compound; symmetry; system; theory; bulk modulus B_0 [GPa]; observed
hexagonal ZrIBr; No. 187; -; r2SCAN+rVV10; 32; -
Li2ZnI4; I-4; -; r2SCAN+rVV10; 16; -
tetragonal ThMgAsN; No. 129; -; DFT-r2SCAN; 77; -
rhombohedral Ac2GaRhO6; No. 148; -; DFT-r2SCAN; 183; -
Li3LuAs2; P-3m1; -; DFT-r2SCAN; 60; -
orthorhombic NaInSe2; No. 43; -; r2SCAN+rVV10; 21; -
hexagonal NaCa2N; No. 194; -; DFT-r2SCAN; 25; -
cubic manganese tetrafluoride; No. 212; -; r2SCAN+U; 18; -
trigonal Tl6ZrSi2F18; No. 162; -; DFT-r2SCAN; 34; -
cubic KLiNiF6; No. 216; -; r2SCAN+U; 44; -
cubic Mg2RhPt; No. 225; -; DFT-PBEsol; 134; -
orthorhombic lithium bismuthate; No. 62; -; DFT-r2SCAN; 102; -
LuMgNi2B8; Amm2; -; DFT-r2SCAN; 202; -
monoclinic ReAuP4; No. 12; nonmagnetic calculation; DFT-r2SCAN; 142; -
monoclinic LiTi3N4; No. 12; -; DFT-r2SCAN; 241; -
rhombohedral barium titanate; No. 160; -; r2SCAN+rVV10; 124; bulk modulus = 124 GPa (rhombohedral perovskite, 175 K, high-pressure neutron powder diffraction)